Simulation summary

- Fe2SnS4 [Pnma]: hybrid DFT (HSE06) calculated minimum vertical gap between the valence and conduction bands 2.13 eV, calculated band gap with SOC 2.09 eV
- InAsSe [C2/m]: hybrid DFT (HSE06) calculated minimum vertical gap between the valence and conduction bands 0.81 eV
- Al2SiS [I-42d]: hybrid DFT (HSE06) calculated minimum vertical gap between the valence and conduction bands 2.15 eV
- Ag2CdSiS4 [Pc]: hybrid DFT (HSE06) calculated minimum vertical gap between the valence and conduction bands 2.66 eV; vs experiment: Ag2CdSiS4 (Pmn21): band gap = 2.56 eV (powder, diffuse reflectance)